First-principles data

| Crystal | Space group | Case | Method | Remark | Result | lab value |
|---|---|---|---|---|---|---|
| cubic MnNi₃S₄ | P4̄3m | - | GAM | - | bulk elastic modulus 63 GPa | - |
| TiPdHg2 | P4/mmm | - | PET-OMat-S (machine-learned potential) | not the ground state | min. optical phonon freq. at Γ (imag. as negative) 20.00 1/cm | - |
| tetragonal MgZn₂HgTe₄ | I4̄ | - | HSE06 | - | atomic volume 32 A^3/atom | - |
| orthorhombic Ba₄Ga₃Pb | Pmm2 | - | r²SCAN | - | formation energy from the elements -0.5 eV per atom | - |
| tetragonal Sb₂S₂Te | I4/mmm | - | GGA-PBEsol | - | density of states within about 0.2 eV of the Fermi energy 0.247 states/eV per atom | - |
| La₂Zr₂O₇ pyrochlore | - | -1.2% biaxial strain in the (111) plane | HSE06 | doubtful | hole effective mass (harmonic mean over directions) 0.798 mₑ | - |
| orthorhombic SbAs | Pmma | Pmma order with 33% unlike pairs | RPA@r²SCAN | - | energy relative to the Imm2 ordering 66.70 meV atom⁻¹ | - |
| Na2TlInBr4 | Imma | - | GGA-PBEsol | - | effective mass of electrons 0.49 mₑ | - |
| hexagonal SrAg₄Zn | P6̄m2 | +3% biaxial strain in the (0001) plane, other dimensions held | r²SCAN+SOC | - | density of states within about 0.2 eV of the Fermi energy 0.414 states/eV per atom; energy difference ΔE with respect to the unstrained lattice 15.67 meV atom⁻¹; mean biaxial stress (tension positive) 3.642 GPa | - |
| orthorhombic TiCoSi | Pnma | -2.4% biaxial strain in the (001) plane | r²SCAN | - | cell length a 5.953 Å; b 3.604 Å; lattice parameter c 6.960 Å; density 6.000 g/cm3; mean nearest-neighbour (NN) spacing 2.353 Å; minimum first-shell coordination distance d_min of Co 2.249 Å | TiCoSi (Pnma): a = 6.1 Å (powder, Guinier X-ray diffraction, on the paper's own axes) |
| cubic Hf₃Sn | Pm3̄n | - | PET-MAD-S 1.6 (machine-learned potential) | - | atomic volume 22 A^3/atom | - |
| FeCoPd6 | P4/mmm | -1.5% biaxial strain in the (001) plane | r²SCAN | - | atomic volume 14 A^3/atom | - |